Au3Ca2Y2(10-11) surface (R-3m) (8.5 Å film) was studied in DFT-PBEsol, where its E_surf equals 0.86 J m⁻².
Within SCAN+rVV10, Al2As2In3P3(100) surface (Imm2) (8.2 Å film) is found to have an IP of 5.35 eV.
Neutral Ni_Cu in Al2CuNi3 (P4/mmm) (24-atom cell, from the pure elements) was studied in PET-OMat-S (machine-learned potential), where its formation enthalpy equals 0.10 eV.
A sheet of NbS2 (P-6m2) (4 layers) was studied in HSEsol, where its work function equals 6.40 eV.
CHfNTa(11-20) surface (R-3m) (7.9 Å film) was studied in r2SCAN+SOC, where its density of electronic states g(E) within roughly 0.2 eV on either side of the Fermi level equals 0.485 states/eV per atom.
Within PBEsol+SOC, zinc-blende iron mononitride (F-43m) is found to have a density of electronic states g(E) within roughly 0.4 eV on either side of the Fermi level of 0.720 states/eV per atom.
CaGeLi2(110) surface (Fm-3m) (6.9 Å film) was studied in DFT-r2SCAN, where its E_surf equals 0.85 J m⁻².
Within HSEsol, CGa2Mo2 (P6_3/mmc) is found to have a density of electronic states g(E) within roughly 0.4 eV on either side of the Fermi level of 0.302 states/eV per atom, a Voigt–Reuss–Hill shear modulus of 107.6 GPa, a Young's modulus E in the Hill approximation of 270.9 GPa, a second-order elastic constant C11 of 312.4 GPa, a second-order elastic constant C12 of 95.77 GPa and a second-order elastic constant C13 of 116.5 GPa.
Ag3Ca4Rh(10-10) surface (R-3m) (7.3 Å film) was studied in HSEsol, where its work function equals 2.92 eV.
Cd_Sb (5-fold site) in La2Ni4PtSb3 (C222) (1 in 9) was studied in DFT-r2SCAN, where its lattice constant a equals 6.201 Å, its b equals 6.227 Å, its unit-cell edge length c equals 10.10 Å, its mean dopant-site bond length (CN = 5) equals 2.700 Å and its ΔV/V (per-atom volumes) equals 0.304 %.
Within MGGAC, AcLaSe4Tl2 (P2/m) is found to have a computed band gap of 2.18 eV.
A sheet of In3Se4 (R-3m) (2 layers) was studied in r2SCAN+D3(BJ) (remark: doubtful), where its work function equals 5.09 eV.
Within r2SCAN+rVV10, a two-dimensional (2D) nanosheet of GeIn4SnTe8 (C2/m) (1 layer) is found to have a nearest-neighbor distance averaged over all atoms of 2.914 Å, a thickness d from the bottommost to the topmost atom of 10.51 Å, a lattice constant a of 4.275 Å and a b of 7.362 Å.
Ag8In3(100) surface (C2/m) (13.5 Å film) was studied in DFT-r2SCAN, where its nearest-neighbor distance averaged over all atoms equals 2.877 Å, its slab thickness d between the centres of the outermost atoms equals 12.73 Å and its min. internuclear distance equals 2.780 Å.
Mo3Nb4W2(11-20) surface (P-3m1) (6.8 Å film) was studied in DFT-r2SCAN, where its nearest-neighbor distance averaged over all atoms equals 2.706 Å, its slab thickness d between the centres of the outermost atoms equals 4.548 Å and its min. internuclear distance equals 2.654 Å.
Within DFT-r2SCAN, CMoNTi (P3) is found to have a density of electronic states g(E) within roughly 0.4 eV on either side of the Fermi level of 0.374 states/eV per atom.
CdHgTe5Zn3(11-20) surface (R3m) (6.6 Å film) was studied in DFT-PBEsol, where its IP equals 5.17 eV.
Within DFT-r2SCAN, neutral Vac_Hf in Ba3Hf2MnO9 (P-3m1) (30-atom cell, from the pure elements) (remark: doubtful: it includes the strain energy of another functional's geometry) is found to have a formation enthalpy of 16.45 eV.
Within EV93, Ti2ZnZr3(110) surface (P4/mmm) (6.4 Å film) (remark: doubtful) is found to have a density of electronic states g(E) within roughly 0.2 eV on either side of the Fermi level of 1.476 states/eV per atom.
W_Au in β-AuTi3 (12.5% W) was studied in DFT-r2SCAN, where its density of electronic states g(E) within roughly 0.4 eV on either side of the Fermi level equals 1.134 states/eV per atom.
Within DFT-PBEsol, the (10-11) surface of V3Mn2Al2 (R-3m) (3.5 Å film) is found to have a net magnetization of 0.95 μ_B/atom.
C_O in gamma-magnesium orthogermanate (1 in 32) was studied in MACE-MPA-0 (machine-learned potential), where its substitutional energy equals 7.92 eV.
Within HSE06+D3(BJ), HSe2V (R3m) is found to have a computed band gap of 1.38 eV.
Within HSE03, Cl3I2In5(100) surface (C2/m) (19.0 Å film) is found to have an IP of 5.40 eV.
Ag5Ca6Ir (Cmmm) was studied in MACE-MPA-0 (machine-learned potential) (remark: without LO-TO splitting), where its ω_max(Γ) equals 188 cm^-1.
Within MACE-MPA-0 (machine-learned potential), K8Na4P2BiSb (Imm2) is found to have a Voigt–Reuss–Hill shear modulus of 8.72 GPa, a Young's modulus E in the Hill approximation of 21.74 GPa, a frequency of the highest optical mode at Γ in the computed cell of 168.7 cm^-1, an enthalpy of mixing ΔH_mix from the P-6m2 end members K4Na2PSb and K4Na2PBi of 0.291 meV/atom, a Poisson's ratio (Voigt–Reuss–Hill average) of 0.246 and a vL (polycrystal) of 3.304 km s⁻¹.
Al2As5Ga3 (Cm) was studied in evGW0@r2SCAN, where its computed largest gap near EF equals 1.796 eV and its computed energy of the lowest unoccupied state relative to the highest occupied state equals 1.796 eV. As measured, Al0.40Ga0.60As (alloy, F-43m) has a band gap of 1.92 eV (film, 296 K, band-edge photoluminescence peak energy, composition by AES).
Within PBEsol+U, F6MnSr(11-20) surface (R-3m) (3.6 Å film) is found to have an IP of 8.66 eV.
GeMg2O6Si(010) surface (P2_1/c) (5.0 Å film) was studied in MS0, where its electron affinity χ equals 2.96 eV.
IrNiO6Sr3 (R-3c) was studied in r2SCAN+rVV10, where its maximum site-projected spin moment equals 1.657 μ_B. As measured, IrNiO6Sr3 (R-3c) has an ordered moment of 1.5 μB (rhombohedral chain structure (K4CdCl6-type), for Ni, 2 K, neutron powder diffraction).
Within MACE-MPA-0 (machine-learned potential), As6BrCa4ClO24Pb6 (P-3) is found to have a heat of formation of -1.88 eV per atom.
Within PET-MAD-S 1.6 (machine-learned potential), Ag5Se4 (I4/m) is found to have a lowest optical phonon frequency at Γ (imaginary shown as negative) of 29.26 cm^-1.